Calculated properties

[r2SCAN+rVV10] Ba2TiS4 (#62): magnetization M = 0.0 μ_B/atom
[r2SCAN] CaTh3As4 (#221): average volume per atom = 27 Å³/atom
[r2SCAN] YbPt4Ge12 (#204): magnetization M = 0.0 μ_B/atom
[r2SCAN] barium sulfate (BaSO4) (#141) (remark: without LO-TO splitting): highest optical phonon frequency at Γ = 1149 cm⁻¹; vs expt.: BaSO4 (Pnma): highest zone-centre phonon 1167 cm⁻¹ (Raman)